A (11-20) thin film of molybdenum mononitride (around 7 angstroms thick, outermost molybdenum swapped out for vanadium) was studied in PBE, where its avg. NN distance rNN equals 2.080 Å, its vertical distance between the top and bottom atoms equals 5.469 Å and its substituent–host nearest-neighbor distance in the film equals 1.987 Å.

Within r2SCAN+rVV10, monoclinic TaNbV2Se10 (Cm) (remark: doubtful: it includes the strain energy of another functional's geometry) is found to have a formation energy referenced to the Pm phases of TaVSe5 and NbVSe5 of -0.359 meV/atom.

In experiments on bulk In3PAs2 (alloy, F-43m), the band gap is 0.7 eV (0 K, transmission edge and photoluminescence). Within LDA, a (100)-oriented monoclinic In3PAs2 surface (C2) (18.9-Å-thick slab) is found to have a computed lowest direct bandgap of 0.481 eV.

An In atom occupying a Mg lattice site (site 1 of 2) in tetragonal ordered Mg0.8Cd0.2Ag (P4/mmm) (25% In-doped) was studied in PBE, where its mean density of states in a window of roughly ±0.4 eV centred on EF equals 0.267 states/eV per atom.

monoclinic ZrSnHf2Si2O12 (C2) was studied in LDA (remark: doubtful: the cell and its end members may not have kept one structure), where its formation energy referenced to the P2 phases of SnHfSiO6 and ZrHfSiO6 equals -1.176 meV/atom.

As measured, TaSi2 (P6222) has a work function of 4.71 eV (298 K). Within PBEsol, a (101)-oriented tetragonal tantalum disilicide surface (I4/mmm) (9.1-Å-thick slab) is found to have a work function of 4.89 eV.

Within PBEsol, the (111) face of awaruite (Ni3Fe) (4.0-Å-thick slab) is found to have an avg. NN distance rNN of 2.388 Å, a slab thickness between the outermost nuclei of 1.954 Å and a minimum distance between any two atoms of 2.388 Å.

Experiment gives SnS (Pnma) an ionisation energy of 4.71 eV (single crystal, 300 K, XPS). Within LDA, a two-dimensional (2D) nanosheet of orthorhombic tin monosulfide (Pnma) (1L) is found to have an IP of 4.97 eV.